Calculated properties

Formula; Space group; Case; Theory; Remark; Result; lab value
M'-YTaO4; P2/c; on the r2SCAN structure; PBE0; -; theoretical band gap 6.48 eV; band gap 5.1 eV (powder, absorption edge and luminescence excitation)
chlorargyrite (silver chloride); -; -; PBE+D3; -; "longitudinal speed of sound 3.27 km/s; transverse speed of sound 1.17 km/s; Debye temperature 140 K"; longitudinal speed of sound 3.114 km/s (rock salt, 295 K, Hill average of single-crystal elastic constants, ultrasonic pulse), transverse speed of sound 1.206 km/s (rock salt, 300 K, Hill average of single-crystal constants, ultrasonic pulse), Debye temperature 183 K (298 K, calorimetric, fitted to room-temperature data)
1T-TiTe2; P-3m1; -; rev-vdW-DF2; -; theoretical band gap 0.00 eV; band gap 0 eV (metallic, no gap)
K2Ce(PO4)2; I41/amd; -; r²SCAN0; -; volume 15.7 Å³ per atom; volume 15.86 Å³/atom (diffraction)
perovskite potassium nickel trifluoride; Pm-3m; -; BLYP; -; "elastic constant C33 128 GPa; elastic constant C44 32.6 GPa; elastic constant C66 32.6 GPa"; -
rock-salt calcium sulfide; Fm-3m; -; rev-vdW-DF2; -; volume 22.7 Å³ per atom; volume 23.03 Å³/atom (diffraction)
CsYHgSe3; Cmcm; -; PBE0; -; theoretical band gap 2.98 eV; band gap 2.54 eV (orthorhombic, single crystal, (001) face, measured on (001) crystal face)
Ba2Cu3O4Cl2; I4/mmm; -; LDA; -; formation energy -1.76 eV per atom; -
Ba5Ta4O15; P-3m1; -; r²SCAN+rVV10, corrected for spin-orbit coupling; -; formation energy -3.38 eV per atom; -
BiTeI (bismuth telluroiodide); P3m1; -; PET-OMAD, harmonic, on a structure that the potential relaxed and DFT didn't; without LO-TO splitting; highest zone-center phonon 147 cm⁻¹; highest zone-centre phonon 150 cm⁻¹ (trigonal layered ambient-pressure phase, single crystal, polarised Raman spectroscopy)
palmierite-type barium orthovanadate; -; -; r2SCAN; -; "lattice constant a 5.810 Å; lattice constant c 21.468 Å"; a = 5.781, c = 21.289 Å (powder X-ray diffraction)
defect stannite HgIn2Te4; -; -; PBEsol, Reuss's bound at 300 K, on the crystal relaxed again in that; -; bulk modulus 26 GPa; bulk modulus 29.9 GPa (defect stannite, single crystal, 77 K or room temperature, ultrasonic pulse superposition)
rock-salt EuTe; Fm-3m; -; revPBE+D3; without LO-TO splitting; highest zone-center phonon 125 cm⁻¹; EuTe (Fm-3m): highest zone-centre phonon 109.5 cm⁻¹ (film, 5 K, far-infrared transmission)
BaZnP2O7 (barium zinc pyrophosphate); P-1; -; HSE06; -; theoretical least direct gap 6.45 eV; -
La2Ti2O7 (lanthanum dititanate); P21; -; r²SCANh; -; formation energy -3.68 eV per atom; -
karrooite (MgTi2O5); Cmcm; -; revPBE+D3; -; "elastic constant C33 246 GPa; elastic constant C44 76.8 GPa; elastic constant C66 48.9 GPa"; -